DFT results

Crystal; Space group; System; Method; Average volume per atom [Å3/atom]; experiment
rhombohedral ordered In0.2Al0.8N; R-3m, rhombohedral; biaxially strained by +0.8% in the (0001) plane; PET-OMat-S+D3(BJ) (machine-learned potential); 9.2; -
cubic Hg3PbTe4; P-43m, cubic; -; SG4; 37.5; -
hexagonal AlCuTi; P63/mmc, hexagonal; -; vdW-DF3-opt1; 14.3; -
tetragonal TaTiSi; P4/nmm, tetragonal; -; DFT (r2SCAN); 16.5; -
triclinic LiY3La2S8; P1, triclinic; -; DFT (r2SCAN); 21.9; -
hexagonal AlAg3; P63/mmc, hexagonal; -; SevenNet-0 (machine-learned potential); 17.3; -
CdHg3SeTe3; R3m; -; DFT-LDA; 32.3; -
rhombohedral HgSrAsI; R-3m, rhombohedral; -; r2SCAN+D3(BJ); 32.6; -
orthorhombic ordered Ga0.25Al0.75P0.5As0.5; Pmm2, orthorhombic; at 6 GPa; hybrid DFT (HSE06); 20.3; -
SnSi5; I-4m2; -; PET-OMAD-S (machine-learned potential); 22.1; -
MoP; P-6m2; -; HSE12s; 14.0; volume 14.35 Å³/atom (diffraction)
MnPdCuGe2; I-4m2; -; N12; 14.9; -
monoclinic MoVSi3Ge; Cm, monoclinic; biaxially strained by +4.5% in the (100) plane; PET-MAD-S 1.6 (machine-learned potential); 14.3; -
α-Mg2C3; -; biaxially strained by -3.6% in the (001) plane; PET-OMat-S (machine-learned potential); 12.4; -
Hf2TaNb3N6; R32; -; DFT (PBEsol); 10.7; -
rhombohedral ordered In0.6Al0.4As0.6P0.4; R3m, rhombohedral; -; DFT (r2SCAN); 25.1; -